## NaAgH2F4 (space group C2/m), (010) surface, 5.3 Å film
HSEsol results
electron affinity: 2.39 eV

## iridium
DFT (r2SCAN) results
density of states within about 0.2 eV of the Fermi level: 0.926 states/eV per atom
mean Fermi velocity: 7.849 10⁵ m/s

## Al3NbPt2 (space group #26)
DFT-PBE results
density of states within about 0.4 eV of the Fermi level: 0.462 states/eV per atom

## CrN2Ta (010) (space group #8), 6.2 Å thick layer
DFT-PBEsol results
remark: not the ground state
surface energy: 1.48 J/m2

## BaSi4Sr (100) (space group #119), 6.7 Å thick layer
DFT-PBEsol results
work function: 3.28 eV

## Mg4STe3 (space group #156), As substituting for Te (site 3 of 3), substitution level 1/12
DFT-PBE results
remark: doubtful: the moment doesn't fit the electron count, so bands are partly filled on this k-mesh
calculated widest gap near the Fermi level: 1.563 eV
calculated gap between filled and empty levels: 0.000 eV

## alpha-bismuth ferrite, Mn substituting for Fe, substitution level 1/6
HSEsol results
calculated gap between filled and empty levels: 1.831 eV
net spin moment of the cell: 1 μB
largest spin moment on one atom: 4.106 μB

## Ba4Cl3I5 (space group #6)
DFT-PBE results
remark: doubtful: it includes the strain energy of another functional's geometry
energy of formation: -2.14 eV/atom

## AlInP2 (11-20) (space group #156), 6.0 Å thick layer
DFT (LDA) results
ionization energy: 5.76 eV

## chalcopyrite silver gallium selenide (110) (space group #122), 4.3 Å thick layer
DFT-PBE results
mean distance to the nearest neighbour: 2.418 Å
distance between the film's outermost nuclei: 3.314 Å
shortest distance between two atoms: 2.365 Å

## Ba2Cu3LuO6 (space group #123), neutral missing Cu atom (4-fold site), calculated in a cell of 48 atoms
r2SCAN+rVV10 results
density of states within about 0.4 eV of the Fermi level: 0.416 states/eV per atom

## CoSiV (110) (space group #216), 5.7 Å thick layer
DFT-PBEsol results
work function: 4.50 eV

## B2O3 (space group R-3c), sheet, 1 layer
DFT (LDA) results
ionization energy: 7.42 eV

## Ni3Pd2 (space group #12)
PET-OMat-S (machine-learned potential) results
energy of formation: 0.03 eV/atom

## AsIn4P3 (space group #160), Ga substituting for In (site 4 of 4), substitution level 1/16
PET-OMAD-S (machine-learned potential) results
substitution energy: -0.18 eV

## palladium
DFT-PBEsol results
volume: 14.5 Å³/atom
expt.: volume 14.75 Å³/atom (diffraction)